First-principles data

PBE run on ReBaH9 [P63/mmc, #194], at the lattice parameters of SrReH9 (remark: without LO-TO splitting) finished: top zone-centre optical mode = 2143 cm⁻¹; vs observed: unstrained ReBaH9 (P63/mmc): highest zone-centre phonon 1991 cm⁻¹ (powder, Raman spectroscopy)
MACE-MPA-0+D3(BJ) (machine-learned potential) run on Sb2OSe2 [P4/nmm, #129] (remark: without LO-TO splitting) finished: top zone-centre optical mode = 345 cm⁻¹
PBEsol run on L12 Cu3Au [Pm-3m] finished: average nearest-neighbor distance ⟨d_NN⟩ = 2.623 Å, lattice parameter a = 3.709 Å, mean Cu-site bond distance (CN = 12) = 2.623 Å; vs observed: a = 3.76 Å (Cu3Au type (L1_2))
LDA run on SnTe, sheet (remark: doubtful) finished: directional harmonic mean hole mass ⟨1/m_h*⟩⁻¹ = 0.040 m_e
PBE run on Mo2W [Fmmm, #69] (remark: doubtful: it includes the strain energy of another functional's geometry) finished: E_form = 0.02 eV per atom
r²SCAN run on Zn3S2Se [P63mc, #186] finished: E_form = -0.92 eV per atom
LDA run on CdZnSn2O6 [R3] finished: calculated band gap E_g = 1.21 eV
PET-OMAD-S (machine-learned potential) run on Al2NP [P-4m2, #115] finished: compression modulus = 123 GPa
LDA run on GaBN2 [P-62m, #189], 0.5 GPa finished: atomic volume = 10.7 Å³ per atom
PBE run on AgCu7O4 [P2/m] finished: directional harmonic mean hole mass ⟨1/m_h*⟩⁻¹ = 0.561 m_e
PBEsol run on NiPdSi2 [P21/m, #11], biaxially strained by +1.5% in the (001) plane, cell otherwise fixed finished: density of electronic states g(E) within roughly 0.4 eV on either side of the Fermi level = 0.293 states/eV per atom, E(ε) − E(0) = 7.231 meV atom⁻¹, average in-plane stress (σ_xx + σ_yy)/2 (tensile > 0) = 5.698 GPa
PBE run on Al2Cr3TiC2 [P3m1, #156], sheared by +3.38% between the [1-100] and [11-20] axes finished: density of electronic states g(E) within roughly 0.2 eV on either side of the Fermi level = 0.601 states/eV per atom
HSE06 run on NaAuBr3 [C2/m], +2.25% shear strain between [001] and [010] (remark: doubtful: the step to a band edge, which was taken from another method's bands, may not hold here) finished: calculated lowest direct band-gap energy E_dir = 0.828 eV
GW (G₀W₀@PBE) run on Zr3HfO8 [P-4m2, #115] finished: calculated band gap E_g = 5.69 eV
LDA run on ZrNCl, 2D sheet, uniaxially strained in-plane by +0.75%, normal to a shortest lattice vector finished: E(ε) − E(0) = 0.438 meV atom⁻¹, uniaxial membrane stress (negative in compression) = 1.013 N/m
PBEsol run on MgTe [P6422, #181] finished: relative permittivity ε_r (electronic contribution, averaged over directions) = 7.434
PBEsol run on Sn2Zr2SSe7, 2D sheet, uniaxially strained in-plane by +1.2%, normal to a shortest lattice vector finished: density of electronic states g(E) within roughly 0.2 eV on either side of the Fermi level = 0.191 states/eV per atom, E(ε) − E(0) = 0.626 meV atom⁻¹, uniaxial membrane stress (negative in compression) = 0.547 N/m
PBE run on AgCsO [I4/mmm, #139], +2% equibiaxial strain in (001) finished: lattice parameter a = 10.63 Å, lattice constant c = 6.203 Å, mass per unit volume = 4.871 g cm⁻³, average nearest-neighbor distance ⟨d_NN⟩ = 2.423 Å, smallest first-neighbour distance of oxygen = 2.077 Å, distance from oxygen to the furthest atom in its first coordination sphere = 2.077 Å; vs observed: unstrained AgCsO (I4/mmm): a = 10.243, c = 6.168 Å; unstrained AgCsO (KAgO type, I-4): density 5.26 g/cm³ (X-ray density)
HSE06@PBE run on PtO2 [P63mc, #186], ε_[1-100] = -2%, uniaxial finished: calculated lowest direct band-gap energy E_dir = 3.440 eV
PBE run on scheelite-type HfGeO4, ε_[110] = +0.75%, uniaxial finished: E(ε) − E(0) = 0.473 meV atom⁻¹, σ (uniaxial, tension positive) = 1.975 GPa
r²SCAN run on ZrHfCo4Si4 [C2/m, #12] finished: density of electronic states g(E) within roughly 0.2 eV on either side of the Fermi level = 0.439 states/eV per atom
r²SCAN run on Pb2Cd3ZnSe6 [P4/mmm] finished: lattice parameter a = 4.165 Å, lattice constant c = 17.05 Å, mass per unit volume = 7.249 g cm⁻³, average nearest-neighbor distance ⟨d_NN⟩ = 2.769 Å, smallest first-neighbour distance of lead = 2.945 Å, distance from lead to the furthest atom in its first coordination sphere = 3.018 Å
PET-OMat-S (machine-learned potential) run on NbGaCS [R3m, #160] finished: compression modulus = 98 GPa
PBE+D3(BJ) run on Hg3S2Te [C2, #5], +2.4% equibiaxial strain in (100) finished: lattice parameter a = 7.510 Å, unit-cell edge length b = 4.317 Å, lattice constant c = 9.918 Å, mass per unit volume = 8.198 g cm⁻³, average nearest-neighbor distance ⟨d_NN⟩ = 2.460 Å, smallest first-neighbour distance of mercury = 2.384 Å